## monoclinic Si₅C₇ (space group Cm), +1% biaxial (010) strain at constant perpendicular cell length
DFT (r2SCAN) results
computed energy gap: 0.0 eV

## AlTaO4 (space group C2/m)
DFT (PBE) results
computed lowest direct band-gap energy E_dir: 4.383 eV

## Lu2ScAlO6 (space group P4/mmm)
DFT (PBE) results
average electron effective mass: 0.47 m_e

## monoclinic Cr₃RbP₅O₁₉ (space group Cm)
PBE+U results
cell volume per atom: 14 A^3/atom

## MnPt2CoB2 (space group Cm)
DFT (PBEsol) results
E_f: -0.2 eV per atom

## trigonal Ge₂V₂Te₅ (space group P3̄m1)
rev-vdW-DF2 results
cell volume per atom: 26 A^3/atom

## cubic Li₃SbS₄ (space group P4̄3m)
MACE-MPA-0+D3(BJ) (machine-learned potential) results
E_f: -0.8 eV per atom

## Se (space group Pm-3m)
DFT (r2SCAN) results
mean density of states in a window of roughly ±0.2 eV centred on EF: 0.488 states/eV per atom
mean Fermi velocity ⟨vF⟩: 15.99 10⁵ m/s

## trigonal SnHfS₂Se₂ (space group P3m1)
PBE0@PBE results
computed lowest direct band-gap energy E_dir: 2.833 eV

## tetragonal intermetallic Fe₅Co₄Pt (space group P4/mmm)
MACE-MPA-0 (machine-learned potential) results
E_f: -0.1 eV per atom

## trigonal SnSi₅C₆ (space group P3m1), (0001) in-plane biaxial strain of -0.8%
TPSS results
mh* (harmonic average over directions): 0.592 m_e

## trigonal NbTa₃C₂N₂ (space group P3m1)
DFT (PBE) results
a-axis length: 3.268 Å
c lattice constant: 11.81 Å
mass density: 10.45 g/cm³
mean distance to the closest neighbouring atom: 2.046 Å
minimum distance from Ta to its nearest neighbors: 2.032 Å
largest Ta–ligand distance in the first coordination shell: 2.106 Å

## orthorhombic ordered Ta₀.₂Nb₀.₈N (space group Amm2), (001) in-plane biaxial strain of +1.5%
DFT (r2SCAN) results
largest N–ligand distance in the first coordination shell: 2.263 Å
(001) out-of-plane strain: -0.813 %

## tetragonal copper indium gallium sulfide Cu₂InGaS₄ (space group I4̄)
DFT (PBE) results
mh* (harmonic average over directions): 0.225 m_e

## trigonal HfSeTe (space group P3m1), uniaxial strain ∥ [11̄00]: +3%, transverse dimensions constant
PBE+D3(BJ) results
mean density of states in a window of roughly ±0.2 eV centred on EF: 0.172 states/eV per atom
mean Fermi velocity ⟨vF⟩: 3.677 10⁵ m/s
strain energy per atom: 6.089 meV per atom
uniaxial stress σ (positive in tension): 2.530 GPa

## TaNbP2 (space group P3m1)
DFT (r2SCAN) results
mass density: 7.063 g/cm³
mean distance to the closest neighbouring atom: 2.408 Å
a-axis length: 3.473 Å
c lattice constant: 7.557 Å
average P-site bond length (4 nearest neighbors): 2.424 Å

## willemite-II Si3N4 (space group I-43d)
DFT-LDA results
computed lowest direct band-gap energy E_dir: 4.123 eV
measured: Si3N4 (cubic spinel, Fd-3m): band gap = 4.8 eV (powder, soft X-ray absorption and emission spectroscopy)

## Cd2STe (space group P3m1), +1.5% biaxial strain in the (0001) plane, other dimensions held
DFT (PBEsol) results
strain energy per atom: 3.859 meV per atom
average in-plane stress (σxx + σyy)/2 (tensile > 0): 1.541 GPa

## tetragonal ordered In₀.₇₅Al₀.₂₅S (space group I4̄2m)
DFT-LDA results
cell volume per atom: 22 A^3/atom

## WS2 (space group P63/mmc)
PBE+D3(BJ) results
frequency of the lowest Γ-point optical mode (negative values denote imaginary frequencies): 30.18 cm-1
average high-frequency dielectric constant: 11.61
long-wavelength index of refraction (isotropic average): 3.407
measured: refractive index = 2.44 (layered, uniaxial, at 1550 nm, along c, spectroscopic ellipsometry); WS2 (3R, R3m): electronic permittivity = 19 (in the basal plane, 298 K, derived from reflectance at 0.83 um)

## orthorhombic magnesium cadmium zinc oxide MgCdZn₂O₄ (space group Amm2)
MACE-MPA-0+D3(BJ) (machine-learned potential) results
bulk modulus K: 102 GPa

## trigonal Ge₃C (space group P3̄m1)
PET-MAD-S 1.6 (machine-learned potential) results
cell volume per atom: 17 A^3/atom

## hexagonal intermetallic LiErTa (space group P6₃/mmc)
DFT (PBE) results
cell volume per atom: 21 A^3/atom

## tetragonal LuSi₂TaO₈ (space group I4̄m2)
MACE-MPA-0 (machine-learned potential) results
E_f: -3.2 eV per atom